Calculated properties

Sc₄Fe₂InAl [Pmmm, orthorhombic], -2.4% biaxial strain in the (010) plane | PBE | density of electronic states g(E) within roughly 0.2 eV on either side of the Fermi level: 0.380 states/eV per atom | energy relative to the unstrained structure: 12.25 meV/atom | avg. in-plane stress (+ = tension): -4.540 GPa
calcite-type GaBO3 [R-3c] | PBE (remark: without LO-TO splitting) | highest Γ-point phonon frequency: 1227 cm^-1
VNbO4 [P21/c] | vdW-DF (remark: doubtful: it includes the strain energy of another functional's geometry) | formation energy: -2.57 eV/atom
half-Heusler LiInSn | r2SCAN (remark: doubtful) | density of electronic states g(E) within roughly 0.2 eV on either side of the Fermi level: 0.028 states/eV per atom
LiF (lithium fluoride) | LDA (remark: without LO-TO splitting) | highest Γ-point phonon frequency: 351 cm^-1 [observed: highest zone-centre phonon = 305.2 cm⁻¹]
B₄AlNP₄ [R3m, rhombohedral] | PBEsol | calculated minimum direct band gap: 1.877 eV
TaNbW₂Se₈ [Pmm2, orthorhombic], +1.6% biaxial strain in the (010) plane, other dimensions held | rev-vdW-DF2 (remark: doubtful) | density of electronic states g(E) within roughly 0.4 eV on either side of the Fermi level: 0.376 states/eV per atom
galena (lead sulphide) [Fm3̄m, cubic] | PBE | CBM effective mass: 0.16 m_e [observed: electron mass = 0.16 m_e (halite, density-of-states)]
AuCu₂ [P3̄m1, trigonal] | PBEsol | density of electronic states g(E) within roughly 0.2 eV on either side of the Fermi level: 0.281 states/eV per atom | mean carrier speed at the Fermi energy: 11.06 10⁵ m/s
Mg₄Hg₂SeSTe₄ [C2, monoclinic] | PET-OMat-S (machine-learned potential) | formation energy: -0.69 eV/atom
TaNb₃O₈ [C2/m, monoclinic] | r2SCAN (remark: doubtful: it includes the strain energy of another functional's geometry) | formation energy: -2.82 eV/atom
tetragonal Ru₂Ge₃ | PBE | mean atomic volume: 15.9 Å3/atom [observed: volume = 14.76 Å³/atom (diffraction)]
tiemannite (mercuric selenide), +1.2% biaxial strain in the (111) plane | r2SCAN | mean atomic volume: 29.9 Å3/atom [observed: unstrained HgSe (F-43m): volume = 28.07 Å³/atom (diffraction)]
CoNi [Pm3̄m, cubic] | MACE-MPA-0 (machine-learned potential) | mean atomic volume: 11.1 Å3/atom
NaHP2O6 [R32] | PBEsol | density ρ: 4.117 g/cm3 | average distance from each atom to its closest neighbor: 1.720 Å | lattice parameter a: 4.624 Å | cell length c: 11.89 Å | mean distance d_avg of the 3 nearest atoms from the Na site: 1.992 Å
FeCoNi [P2/m, monoclinic], +0.8% uniaxial strain along [001] | MACE-MPA-0 (machine-learned potential) | mean atomic volume: 11.4 Å3/atom
SiC [P63/mmc] | PBE | mean atomic volume: 8.5 Å3/atom [observed: SiC (24-layer polytype, R3m): volume = 10.37 Å³/atom (diffraction)]
Sc2AlN3 [C2/m] | PET-OMat-S (machine-learned potential) | bulk modulus B: 209 GPa
HgZnSe₂ [P6₃mc, hexagonal], P3m1 order with 50% unlike pairs | r2SCAN | configurational energy relative to the ordered P3m1 structure containing 25% unlike pairs: 0.617 meV/atom
CsPbI₃ (caesium lead iodide) [I4/mcm, tetragonal] | rSCAN | CBM effective mass: 0.19 m_e
Zn₇S₄Se₃ [R3m, rhombohedral], +1.6% biaxial strain in the (0001) plane, other dimensions held | PBEsol | calculated bandgap: 1.30 eV
Cd₂AsBr [R3̄m, rhombohedral] | PBE | formation energy: -0.32 eV/atom
NbWS₄, 2D slab, +2.4% biaxial strain in its plane | MACE-MPA-0 (machine-learned potential) | energy relative to the unstrained structure: 14.62 meV/atom | mean in-plane 2D stress (positive = tensile): 3.040 N/m
CdZnO2 [P-4m2], +1.5% uniaxial strain along [100] | PBEsol | energy relative to the unstrained structure: 0.695 meV/atom | uniaxial normal stress (compression negative): 1.111 GPa